Task: estimate the DFT (PBEsol) result for SnGeSi4 (space group P-1) (-1% uniaxial strain along [010]).
Answer: volume per atom 22.4 Å^3/atom

Q: What does DFT (r2SCAN) give for an isolated sheet of W2S3Se (-1% uniaxial strain in its plane, at right angles to a shortest lattice vector)?
A: The theoretical lowest direct bandgap is 2.022 eV.

Task: estimate the PBE0@PBE result for SnGeO4 (space group I41/a, tetragonal).
Answer: theoretical lowest direct bandgap 3.278 eV

Q: What does HSE06@PBE give for In3GaSe3S (space group P3m1, trigonal) (+0.75% biaxial strain in the (0001) plane)?
A: The theoretical lowest direct bandgap is 0.953 eV.

Task: estimate the DFT (PBE) result for Mg2CdZnS4 (space group Pm, monoclinic).
Answer: avg. NN distance at the S site (4 neighbors) 2.466 Å

Q: What does DFT (PBEsol) give for TaCr4C5 (space group R-3m, rhombohedral) (spins alternating (11-20) planes) (remark: doubtful)?
A: The maximum local spin moment is 0.664 μB and the ΔE vs. ferromagnetic start is 23.76 meV per Cr atom.

Task: estimate the HSE06@PBE result for W3MoSe6Te2 (space group Pm, monoclinic) (-1.6% biaxial strain in the (001) plane).
Answer: theoretical Eg 1.23 eV

Task: estimate the MACE-MPA-0 (machine-learned potential) result for TiTaB2 (space group R-3m, rhombohedral).
Answer: lowest zone-center optical phonon frequency (negative if imaginary) 205.9 cm^-1

Experimentally, unstrained GaN (P63mc) has a volume of 11.52 Å³/atom (diffraction).
Task: estimate the DFT (r2SCAN) result for GaN (-2% biaxial strain in the (0001) plane).
Answer: volume per atom 11.0 Å^3/atom

Q: What does DFT (r2SCAN) give for CdHgSTe (space group Pmm2, orthorhombic) (+2% biaxial strain in the (001) plane, other dimensions held)?
A: The E(ε) − E(0) is 6.933 meV per atom and the average in-plane stress (tensile positive) is 1.893 GPa.

Task: estimate the PET-MAD-S 1.6 (machine-learned potential) result for TaNbC2 (space group P-6m2, hexagonal) (remark: without LO-TO splitting).
Answer: ω_max(Γ) 594 cm^-1

Q: What does r2SCAN+D4 give for KCdSb (space group P4/nmm, tetragonal)?
A: The volume per atom is 31.7 Å^3/atom.

Task: estimate the SevenNet-0 (machine-learned potential) result for Al8Te3Se2S3 (space group P4mm) (remark: doubtful: it relaxed to a cell whose proportions differ from the given one's by over 8%).
Answer: lowest zone-center optical phonon frequency (negative if imaginary) -32.64 cm^-1

Task: estimate the r2SCAN+rVV10 result for SnGe5N8 (space group R-3m).
Answer: theoretical Eg 1.81 eV

Task: estimate the DFT (PBE) result for MgZnSn2O6 (space group R3).
Answer: volume per atom 11.8 Å^3/atom

Task: estimate the HSE06@PBE result for Ca2Br3Cl (space group Pm, monoclinic) (+2.4% uniaxial strain along [001]).
Answer: theoretical lowest direct bandgap 5.965 eV